Computed values

wolframite-type MgWO4, Ag_W center, 1 out of 4
functional: GGA-PBEsol
calculated maximum gap around the Fermi energy: 1.904 eV
calculated HOMO-LUMO energy gap ΔEHL: 0.000 eV
experiment: undoped MgWO4 (wolframite, monoclinic, P2/c): band gap = 4.06 eV